Computed values

| Formula | Symmetry | Theory | Mean atomic volume [A^3/atom] | expt. |
|---|---|---|---|---|
| RhIn | P213 | HSE03 | 17 | RhIn (Pm-3m): volume = 16.32 Å³/atom (diffraction) |